First-principles data

- Al2Co2Ti (I4/mmm), (001) in-plane biaxial strain of +2%: DFT-LDA magnetic moment 0.5 μ_B/atom
- FeMnIn2O6 (P-6m2), [0001]–[1-100] shear strain: +3.38%: GGA-PBE nearest-neighbor distance averaged over all atoms 2.016 Å, d_min(O–first shell) 1.921 Å, maximum first-shell bond length around oxygen 2.220 Å
- ZrSn4Ge3 (P3m1): SevenNet-l3i5 (machine-learned potential) Hill shear modulus 9.40 GPa, Young's modulus (Voigt–Reuss–Hill average) 26.69 GPa, elastic modulus C11 62.92 GPa, elastic modulus C12 40.88 GPa, elastic modulus C13 52.75 GPa, elastic modulus C33 105.3 GPa
- SnPb3SeTe3 (P4/mmm), ε_[110] = -1%, uniaxial: GGA-PBEsol average transverse strain 0.044 %
- In2CuLiTe4 (I-4), (001) in-plane biaxial strain of +2%: PET-MAD-S 1.6 (machine-learned potential) cell volume per atom 32 Å³/atom
- ZrPbN2 (P4/nmm): r²SCAN electron effective mass m* 0.24 m0
- GaRe4Y2GeC2 (Amm2): PET-OMat-S (machine-learned potential) Hill shear modulus 60.81 GPa, Young's modulus (Voigt–Reuss–Hill average) 164.4 GPa
- Ga3Sn5 (R-3m): SevenNet-0 (machine-learned potential) (remark: doubtful: it relaxed to a cell whose proportions differ from the given one's by over 8%) cell volume per atom 25 Å³/atom
- Sc2GaAlO6 (P-6m2), -1.2% uniaxial strain along [11-20]: GGA-PBEsol calculated smallest direct gap 3.376 eV
- SnSiO4 (Pc): MACE-MPA-0 (machine-learned potential) (remark: without LO-TO splitting) highest-frequency Γ mode without LO–TO splitting 1032 1/cm
- baddeleyite-type titanium dioxide (P21/c), (001) in-plane biaxial strain of +1.6%: GGA-PBEsol cell volume per atom 10 Å³/atom; vs expt.: unstrained TiO2 (P21/c): volume = 8.68 Å³/atom (diffraction)
- BiRu3Hf3AsP (P-6): GGA-PBEsol mean density of states in a window of roughly ±0.2 eV centred on EF 0.452 states/eV per atom
- Cd3Zn3STe5 (Cm), -0.5% biaxial strain in the (001) plane: HSE06@PBE calculated energy gap 1.4 eV
- AlGaO3 (R3c), (0001) in-plane biaxial strain of -0.8%: HSE06@PBE calculated energy gap 5.5 eV; vs expt.: AlGaO3 (alloy, R-3c): band gap = 6.45 eV (film, XPS energy-loss onset)
- Zn5MgO6 (R3): rigid-ion Morse (force field) cell volume per atom 12 Å³/atom
- Co4Ag2PtNi (P4/mmm): PET-OMat-S (machine-learned potential) cell volume per atom 13 Å³/atom
- HgCdBr2I2 (P-4m2): PET-OMAD-S+D3(BJ) (machine-learned potential) (remark: without LO-TO splitting) highest-frequency Γ mode without LO–TO splitting 175 1/cm
- AlBiO3 (R-3): GGA-PBE calculated smallest direct gap 3.339 eV
- InSb3Se2Te4 (Cm): MACE-MPA-0+D3(BJ) (machine-learned potential) bulk modulus 33 GPa
- germanium carbide (Pm): r²SCAN cell volume per atom 13 Å³/atom
- SnGe4Si7 (Cm), ε_[010] = +1.5%, uniaxial: GFN1-xTB (tight binding) (remark: doubtful: the gap is so narrow that the bands may be inverted) hole effective mass mh* harmonically averaged over directions 0.214 m0
- Bi2SbCl (R-3m): GGA-PBE mean density of states in a window of roughly ±0.2 eV centred on EF 0.636 states/eV per atom, ⟨vF⟩ 6.881 10⁵ m/s
- boron phosphide (P63/mmc): GGA-PBE (remark: doubtful: the gap is so narrow that the bands may be crossed or inverted) calculated energy gap 0.1 eV; vs expt.: BP (F-43m): band gap = 2.1 eV
- NiZrSi2 (Pmc21): MACE-MPA-0 (machine-learned potential) bulk modulus 136 GPa
- NbW (Pm-3m), under 16 GPa: r²SCAN calculated energy gap 0.0 eV
- AlGa2PAs2 (P3m1), (0001) in-plane biaxial strain of +1%: GW (G0W0 from PBE) calculated energy gap 1.3 eV
- niobium diselenide, two-dimensional crystal: GGA-PBE mean density of states in a window of roughly ±0.2 eV centred on EF 0.878 states/eV per atom
- HgAsSe2 (R-3m): GGA-PBE enthalpy of formation 0.0 eV per atom
- Al3Ga2Sc3N8 (Pm): r²SCAN calculated smallest direct gap 3.307 eV
- CoRh (R-3m): GGA-PBE magnetic moment 1.1 μ_B/atom
- CuLiO (Cmcm): SevenNet-l3i5 (machine-learned potential) ΔE relative to Cmme -48.97 meV per atom
- LiGa3 (Pm-3m), (111) in-plane biaxial strain of -2.4%: GGA-PBE mean density of states in a window of roughly ±0.2 eV centred on EF 0.360 states/eV per atom, strain energy Es 4.610 meV per atom, half-trace of the in-plane stress tensor (compression negative) -2.251 GPa